First-principles data

Q: What does GGA-PBE give for calcium imide (space group Pnma)?
A: The magnetic moment is 0.00 μ_B/atom.

Task: estimate the HSEsol result for cubic Cs2NaSbCl6.
Answer: calculated minimum direct band gap 4.00 eV, calculated energy gap including spin-orbit interaction 3.72 eV, theoretical density 3.35 g cm⁻³ and energy above the convex hull of competing phases 5 meV/atom

Task: estimate the r2SCAN+U+rVV10 result for lutetium manganite (space group Pnma).
Answer: magnetic moment 0.80 μ_B/atom

Q: What does r2SCAN meta-GGA give for UNiOs (space group Imma)?
A: The E_form is -0.26 eV atom⁻¹.

Q: What does HSE06+D3 give for BiCdO2Cl (space group P2_1/m)?
A: The V/N is 18.2 Å³ per atom.
Experiment gives it a volume of 18.65 Å³/atom (293 K, diffraction).

Task: estimate the r2SCAN+rVV10 result for lutetium oxyiodide (space group R-3m).
Answer: V/N 22.2 Å³ per atom
When LuOI (P4/nmm) is measured, the volume is 22.80 Å³/atom (293 K, diffraction).

Task: estimate the GGA-PBEsol result for CoRhZn2 (space group Fm-3m).
Answer: largest site-resolved magnetic moment 1.00 μ_B, magnetisation μ0M 0.00 T, magnitude of the spin polarization at the Fermi level 0.0 % and E(lowest non-FM order) − E(FM) -6 meV per magnetic atom

Q: What does GGA-PBE give for Np4As2Te (space group I-42d)?
A: The E_form is -0.49 eV atom⁻¹.

Task: estimate the r2SCAN+rVV10 result for Ta3WSe4S4 (space group R3m).
Answer: E_form -0.98 eV atom⁻¹

Q: What does GGA-PBE give for CsInS2 (space group I-4)?
A: The theoretical density is 3.93 g cm⁻³, the energy above the convex hull of competing phases is 63 meV/atom and the cohesion energy is 3.21 eV atom⁻¹.

Task: estimate the r2SCAN+U result for LiCo3Fe2O8 (space group R-3m).
Answer: magnetic moment 0.00 μ_B/atom

Task: estimate the r2SCAN meta-GGA result for Li2RuO3 (space group C2/m).
Answer: E_form -1.72 eV atom⁻¹